Calculated properties

Task: estimate the revPBE result for Na$_2$Ti$_3$O$_7$ (space group P2$_1$/m, No. 11).
Answer: cell parameter a 8.757 Å, lattice parameter b 3.834 Å, c-axis length 9.318 Å and β 101.70 deg

Task: estimate the HSE06 result for BeTe (space group F$\bar{4}$3m, No. 216).
Answer: cell parameter a 5.629 Å
Experimentally, it has a = 5.63 Å (zincblende).

Q: What does LAK give for M'-type YTaO$_4$?
A: The cell parameter a is 5.145 Å, the lattice parameter b is 5.513 Å, the c-axis length is 5.347 Å and the β is 96.02 deg.
Experimentally, it has a = 5.295, b = 5.46, c = 5.108 Å (M' monoclinic, 300 K, P2/a setting, powder XRD, on the paper's own axes).

Q: What does vdW-DF-cx give for B2 RuAl (space group Pm-3m)?
A: The cell parameter a is 2.982 Å.
As measured, it has a = 2.992 Å (diffraction).

Task: estimate the r²SCANh result for D024 HfPd$_3$ (space group P6$_3$/mmc, No. 194).
Answer: cell parameter a 5.611 Å and c-axis length 9.207 Å
When HfPd3 (P63/mmc) is measured, a = 5.606, c = 9.211 Å (TiNi3 type).

Task: estimate the rev-vdW-DF2 result for FeB-type YNi (space group Pnma).
Answer: cell parameter a 7.025 Å, lattice parameter b 4.162 Å and c-axis length 5.401 Å
Experiment gives YNi (Pnma) a = 7.12 Å (single crystal, single-crystal rotation and Weissenberg X-ray photographs, on the paper's own axes).

Q: What does LDA give for Fe2CoGa (space group F-43m)?
A: The cell parameter a is 5.569 Å.

Q: What does optB86b-vdW give for Tl$_2$Ba$_2$CaCu$_2$O$_8$ (space group I4/mmm, No. 139)?
A: The cell parameter a is 3.847 Å and the c-axis length is 29.875 Å.
Experiment gives it a = 3.855, c = 29.318 Å (some Tl/Ca site mixing).

Task: estimate the BEEF-vdW result for B1 NbC.
Answer: cell parameter a 4.487 Å
In the lab, NbC (Fm-3m) shows a = 4.461 Å (γ, fcc (rock-salt)).

Q: What does rev-vdW-DF2 give for TiB (space group Pnma)?
A: The cell parameter a is 6.091 Å, the lattice parameter b is 3.043 Å and the c-axis length is 4.547 Å.
When it is measured, a = 6.12, b = 3.06, c = 4.56 Å (diffraction, on the paper's own axes).

Task: estimate the SCAN result for Sr2CdGe2OS6 (space group P-421m).
Answer: cell parameter a 9.626 Å and c-axis length 6.215 Å
As measured, it has a = 9.573 Å (tetragonal).

Task: estimate the revPBE result for orthorhombic YFeO$_3$.
Answer: cell parameter a 5.678 Å, lattice parameter b 7.721 Å and c-axis length 5.324 Å
Experiment gives YFeO3 (Pnma) a = 5.576, b = 7.6, c = 5.28 Å (powder XRD, on the paper's own axes).

Task: estimate the LAK result for LaPd2As2 (space group I4/mmm).
Answer: cell parameter a 4.381 Å and c-axis length 10.683 Å

Q: What does PBE give for K$_2$PdSe$_{10}$ (space group Pbam, No. 55)?
A: The cell parameter a is 8.584 Å, the lattice parameter b is 16.843 Å and the c-axis length is 11.436 Å.

Q: What does rVV10 give for NaGe$_3$P$_3$ (space group Pmc2$_1$, No. 26)?
A: The cell parameter a is 3.688 Å, the lattice parameter b is 8.352 Å and the c-axis length is 10.496 Å.
Experimentally, it has a = 3.628, b = 8.407, c = 10.332 Å (93 K, diffraction, on the paper's own axes).

Task: estimate the RPBE result for InSb$_2$S$_4$Cl (space group C2/m, No. 12) (remark: it relaxed far from the starting structure).
Answer: cell parameter a 23.010 Å, lattice parameter b 3.922 Å, c-axis length 15.038 Å and β 128.22 deg
Experiment gives it a = 19.877, b = 3.852, c = 11.484 Å (293 K, X-ray diffraction, on the paper's own axes).